At the PBE0 level, Mg2Cd2Se3Te (space group P3m1) (+2.4% equibiaxial strain in (0001)) shows a calculated direct band gap of 2.532 eV. At the rev-vdW-DF2 level, Zn2SSe (space group Amm2) shows a crystal density of 5.015 g/cm^3, a mean nearest-neighbor separation of 2.483 angstrom, a cell length a of 3.589 angstrom, a cell length b of 3.568 angstrom, a unit-cell edge length c of 12.50 angstrom and a mean radius of the first coordination shell around the zinc site of 2.536 angstrom. At the Stillinger-Weber (force field) level, CdZn2S3 (space group P3m1) (-1.6% equibiaxial strain in (0001)) shows an energy relative to the unstrained structure of 4.794 meV per atom and an average in-plane stress (tensile positive) of -2.156 GPa. According to DFT-r2SCAN, Au2ZnSiS4 (space group I-42m) (at p = 4 GPa) has a relative volume variation of -4.448 %. When ZnO (P63mc) is measured, the highest zone-centre phonon is 552 cm⁻¹ (the silent B1 mode, at 10 K, by inelastic neutron scattering, on a single crystal). At the LDA+U level, ZnO (space group F-43m) (-1.5% equibiaxial strain in (111)) (remark: without LO-TO splitting) shows a highest optical phonon frequency at Γ of 443 cm^-1. According to DFT-PBE, InAl2Bi3 (space group I-4m2) (remark: doubtful: it includes the strain energy of another functional's geometry) has a formation energy of 0.05 eV atom⁻¹. At the DFT-PBEsol level, Ta6Mo (space group C2/m) (+3% uniaxial deformation along [010]) shows a density of states N(E) averaged over approximately E_F ± 0.2 eV of 1.110 states/eV per atom, an energy relative to the unstrained structure of 8.822 meV per atom and an applied uniaxial stress (σ > 0 for tension) of 5.476 GPa. According to DFT-PBEsol, an ultrathin sheet of TiPt2S2Se4 (uniaxial strain of +2% parallel to the shortest primitive vector, no Poisson relaxation) has a m_e* of 0.72 m₀. According to DFT (LDA), TaCo3 (space group R-3m) (at p = 5 GPa) has a calculated E_g of 0.00 eV. At the optB88-vdW level, Sn3GeSe4 (space group Pm) (-1% biaxial strain in the (001) plane) shows a directionally averaged hole effective mass (harmonic mean) of 0.279 m₀, an energy relative to the unstrained structure of 1.478 meV per atom and an average in-plane stress (tensile positive) of -0.838 GPa. According to DFT-PBE, AuCrTe2 (space group P-3m1) (-1% equibiaxial strain in (11-20)) has a cell length a of 4.304 angstrom, a unit-cell edge length c of 5.842 angstrom, a crystal density of 8.833 g/cm^3, a mean nearest-neighbor separation of 2.823 angstrom, a shortest Te–X distance (X in the first shell) of 2.791 angstrom and a longest Te–neighbour distance in the first coordination sphere of 2.997 angstrom. At the GFN1-xTB (tight binding) level, Ga4SbAs3 (space group P-43m) (-1.5% uniaxial deformation along [110]) shows an energy relative to the unstrained structure of 1.308 meV per atom and an applied uniaxial stress (σ > 0 for tension) of -1.136 GPa.